{"formula": "trigonal Hf6O", "sg": "P-31m, trigonal", "case": "on the lattice of Ti6O", "xc": "PET-OMAD-S (machine-learned potential)", "remark": "without LO-TO splitting", "ω_max(Γ) [cm^-1]": 621}
{"formula": "trigonal ordered In0.5Ga0.5S0.75Se0.25", "sg": "P3m1, trigonal", "xc": "rVV10", "remark": "without LO-TO splitting", "ω_max(Γ) [cm^-1]": 309}
{"formula": "monoclinic ordered Mg0.5Cd0.5S0.25Te0.75", "sg": "Cm, monoclinic", "case": "at 0.5 GPa", "xc": "DFT-PBEsol", "remark": "without LO-TO splitting", "ω_max(Γ) [cm^-1]": 298}
{"formula": "A15 V3Ga", "sg": "Pm-3n, cubic", "case": "+3% biaxial strain in the (001) plane", "xc": "DFT-PBEsol", "remark": "without LO-TO splitting", "ω_max(Γ) [cm^-1]": 271}
{"formula": "Mg4VPAs6", "sg": "Cm", "xc": "PET-OMAD-S (machine-learned potential)", "remark": "without LO-TO splitting", "ω_max(Γ) [cm^-1]": 380}
{"formula": "BaTl2Te4", "sg": "Cccm", "xc": "DFT-r2SCAN", "remark": "without LO-TO splitting", "ω_max(Γ) [cm^-1]": 154}
{"formula": "trigonal BaSr2TiSn2O9", "sg": "P3m1, trigonal", "xc": "DFT-r2SCAN", "remark": "without LO-TO splitting", "ω_max(Γ) [cm^-1]": 807}
{"formula": "NbPt2Ge3", "sg": "Pm", "xc": "PET-OMat-S (machine-learned potential)", "remark": "without LO-TO splitting", "ω_max(Γ) [cm^-1]": 278}
{"formula": "cubic CaPbScIn", "sg": "F-43m, cubic", "xc": "DFT-PBEsol", "remark": "without LO-TO splitting", "ω_max(Γ) [cm^-1]": 181}
{"formula": "black P", "case": "+4.5% shear strain between [100] and [001]", "measured": "unstrained P (orthorhombic A17 black phosphorus, Cmce): highest zone-centre phonon 467 cm⁻¹ (Raman)", "xc": "DFT (LDA)", "remark": "without LO-TO splitting", "ω_max(Γ) [cm^-1]": 470}
{"formula": "monoclinic HgSb2S2Cl2", "sg": "C2/m, monoclinic", "xc": "DFT-PBEsol", "remark": "without LO-TO splitting", "ω_max(Γ) [cm^-1]": 292}
{"formula": "FrAu2CuSe2", "sg": "C2/m", "xc": "DFT-PBEsol", "remark": "without LO-TO splitting", "ω_max(Γ) [cm^-1]": 305}